First-principles data

β-plumbous oxide (space group Pbcm), (100) plane strained biaxially by +0.5% by r²SCAN+rVV10 -> lattice constant a 5.915 Å, length of lattice vector b 5.536 Å, lattice parameter c 4.730 Å, ρ 9.571 g/cm3, mean nearest-neighbor separation 2.225 Å, shortest bond length from O to its first coordination sphere 2.225 Å [measured: PbO (Pbcm): a = 5.891, b = 5.489, c = 4.775 Å (diffraction, on the paper's own axes); unstrained PbO (massicot, β, Pbcm): density 9520 kg/m³]